First-principles data

| Formula | Symmetry | Theory | Static permittivity | experiment |
|---|---|---|---|---|
| monoclinic Na₂TeO₃ | P2₁/c, #14 | DFT-r2SCAN | 8 | - |
| hexagonal SrGaAsO | P6₃mc, #186 | DFT-r2SCAN | 12 | - |
| Ba2Sr2BiSbO | I4mm | r2SCAN and r2SCAN+rVV10 | 22 | - |
| monoclinic CaLa₂FeO₆ | C2/m, #12 | r2SCAN+U and HSE06 | 46 | - |
| Y2ScVO6 | R3 | r2SCAN+U and HSE06 | 19 | - |
| tetragonal K₂PbP₄O₁₂ | I4̄, #82 | DFT-r2SCAN | 10 | - |
| cubic Y₃Bi₅O₁₂ | I4̄3m, #217 | DFT-r2SCAN | 18 | - |
| orthorhombic Rb₃AuPb₄ | Pmmn, #59 | DFT-r2SCAN | 16 | - |
| trigonal SrSnIrO₆ | P3̄1c, #163 | r2SCAN and HSE06 | 14 | - |
| orthorhombic In₃AsSe₃ | Pmn2₁, #31 | r2SCAN and r2SCAN+rVV10 | 12 | - |
| hexagonal MoO₃ | P6₃, #173 | DFT-r2SCAN | 16 | MoO3 (Pnma): static permittivity 35 (298 K) |
| trigonal LaGeSbO₆ | P312, #149 | DFT-r2SCAN | 14 | - |
| triclinic C₂H₈NNaO₆P₂ | P1̄, #2 | r2SCAN and r2SCAN+rVV10 | 4 | - |
| BaZr(BO3)2 | R-3c | DFT-r2SCAN | 12 | BaZr(BO3)2 (phase not stated): static permittivity 7 (ceramic, commercial LTCC product) |
| tetragonal Y₂Cr₂O₇ | I4₁/a, #88 | r2SCAN+U and HSE06 | 43 | - |
| Ag2CuFeF7 | C2/c | r2SCAN+U and HSE06 | 9 | - |
| BaSb2Xe5F22 | Fmmm | DFT-r2SCAN | 6 | - |
| monoclinic CoSF | P2/m, #10 | r2SCAN and HSE06 | 8 | - |
| tetragonal BaZrO₃ | I4/mcm, #140 | DFT-r2SCAN | 53 | BaZrO3 (cubic perovskite, Pm-3m): static permittivity 36 (ceramic, 300 K, dielectric spectroscopy) |
| orthorhombic KNaC₂ | Pnma, #62 | DFT-r2SCAN | 7 | - |
| YCu2ScO2Se2 | P4mm | DFT-r2SCAN | 28 | - |
| rhombohedral Sr₇CaRh₂O₁₂ | R32, #155 | PBEsol+U | 17 | - |
| monoclinic Ca₂TaVO₆ | P2₁/c, #14 | r2SCAN+U and HSE06 | 24 | - |
| orthorhombic Ba₅Sc₆O₁₄ | Cmc2₁, #36 | DFT-r2SCAN | 13 | - |
| orthorhombic Sr₂ZnO₃ | Pnma, #62 | DFT-r2SCAN | 13 | - |
| rhombohedral SrNi(SeO₄)₂ | R3̄, #148 | r2SCAN+U and HSE06 | 10 | - |
| tetragonal Ca₃Mn₂Si₃O₁₂ | I4₁/a, #88 | r2SCAN+U and PBEsol+U | 10 | - |
| TlAuCl4 | C2/c | r2SCAN and r2SCAN+rVV10 | 9 | - |
| trigonal InGeS₃ | P3̄1m, #162 | r2SCAN and r2SCAN+rVV10 | 12 | - |
| orthorhombic GaAlSe₃ | Cmc2₁, #36 | r2SCAN and r2SCAN+rVV10 | 11 | - |
| orthorhombic As₂O₅ | - | DFT-r2SCAN | 9 | - |
| topaz (Al₂SiO₄F₂) | - | DFT-r2SCAN | 7 | static permittivity 6.42 (topaz, 298 K, at 100 kHz, mineral sample before irradiation) |